Simulation summary

Q: What does HSE06 give for Se2 Te6 Ti5 (C2/m, no. 12)?
A: The computed bandgap is 0.00 eV.

Q: What does GGA-PBEsol give for BaVO3 (Cmmm)?
A: The enthalpy of formation is -2.81 eV/atom.

Q: What does HSE06@PBE give for c-trizirconium tetranitride?
A: The computed bandgap is 1.82 eV.
Measurements on it find a band gap of 1.6 eV (cubic Th3P4 type, direct; spectroscopy combined with theory, soft X-ray spectroscopy).

Q: What does HISS give for C4 Nb3 Sc1 Y1 (Cm, no. 8) (+2.4% biaxial strain in the (001) plane, other dimensions held)?
A: The computed bandgap is 0.00 eV.

Task: estimate the GGA-PBEsol result for C2 N2 Nb1 Si3 (R3m, no. 160).
Answer: volume 9.0 Å³/atom

Q: What does r²SCAN give for Co8 Ta1 W3 (P-4m2, no. 115)?
A: The crystal density is 13.37 g/cc, the average nearest-neighbor distance ⟨dNN⟩ is 2.487 Å, the a-axis lattice constant is 4.726 Å, the cell parameter along the c axis is 6.695 Å and the average Ta-site bond length (16 nearest neighbors) is 2.814 Å.

Q: What does r²SCAN give for TaMoNiAl (F-43m) (+1.5% uniaxial strain along [001], other dimensions held)?
A: The average nearest-neighbor distance ⟨dNN⟩ is 2.685 Å, the smallest first-neighbour distance of molybdenum is 2.685 Å and the longest Mo bond length in the first coordination shell is 2.685 Å.

Q: What does HISS give for Ir1 Mn1 (P4/mmm, no. 123)?
A: The computed bandgap is 0.00 eV.

Q: What does PET-OMat-S (machine-learned potential) give for alpha-titanium (P6_3/mmc, no. 194) (+0.5% biaxial strain in the (11-20) plane)?
A: The volume is 17.4 Å³/atom.
As measured, unstrained Ti (P63/mmc) has a volume of 17.66 Å³/atom (diffraction).

Task: estimate the HSE12s result for Al1 Au2 Fe4 Hf4 In3 Rh2 (Fmm2, no. 42).
Answer: magnetic moment per atom 0.74 μ_B/atom

Q: What does HSE06 give for trimanganese silicide (Pm-3n, no. 223) (at 8 GPa) (remark: doubtful: the cell isn't fully relaxed)?
A: The volume is 11.2 Å³/atom.
Measurements on Mn3Si (Fm-3m) at ambient pressure find a volume of 11.71 Å³/atom (diffraction).

Q: What does AM05 give for Mg4 Rb1 Sb3 (P4/mmm, no. 123) (+1% uniaxial strain along [001], other dimensions held)?
A: The hole effective mass (harmonic mean over directions) is 0.554 m0, the energy relative to the unstrained structure is 0.275 meV per atom and the longitudinal stress in uniaxial tension (+) or compression (−) is 0.291 GPa.

Task: estimate the r2SCAN+D3(BJ) result for CBrF3 (Cmc21).
Answer: computed minimum direct energy gap 5.364 eV

Task: estimate the HSE06 result for AgFeSnSe4 (Imma) (-1% biaxial strain in the (001) plane).
Answer: magnetic moment per atom 0.14 μ_B/atom

Task: estimate the HSEsol result for Sr2Cu2O5 (Pbam) (+2.4% uniaxial strain along [100]).
Answer: volume 12.0 Å³/atom

Q: What does HSE06 give for Cu1 Mo1 Ru4 (I422, no. 97) (remark: doubtful: it includes the strain energy of another functional's geometry)?
A: The enthalpy of formation is 0.47 eV/atom.

Q: What does SevenNet-0 (machine-learned potential) give for MoCr2Ge (Ama2) (at 6 GPa)?
A: The volume is 12.9 Å³/atom.

Q: What does MS0 give for Au5 Nb1 Pd3 (Imm2, no. 44)?
A: The computed bandgap is 0.00 eV.

Q: What does r2SCAN+rVV10+SOC give for Hg2 Mg1 Te4 Zn1 (P-4m2, no. 115) (+0.5% uniaxial strain along [001])?
A: The computed bandgap is 0.46 eV.

Task: estimate the HSE06+D3(BJ) result for Mo2 Se8 Ti1 W1 (P3m1, no. 156) (+3.6% uniaxial strain along [11-20]).
Answer: computed bandgap 0.00 eV

Q: What does HSE06 give for O1 Ti1 Zr3 (Pm-3m, no. 221)?
A: The density of electronic states g(E) within roughly 0.2 eV on either side of the Fermi level is 0.530 states/eV per atom.

Q: What does OFR2 give for Au2 Na2 S5 Se1 (C2, no. 5)?
A: The hole effective mass (harmonic mean over directions) is 1.346 m0.

Task: estimate the GGA-PBEsol result for Al1 Co1 Fe1 (P3m1, no. 156).
Answer: magnetic moment per atom 0.73 μ_B/atom

Task: estimate the GGA-PBEsol result for La1 Na2 Sb1 Se4 (P2/m, no. 10).
Answer: volume 26.6 Å³/atom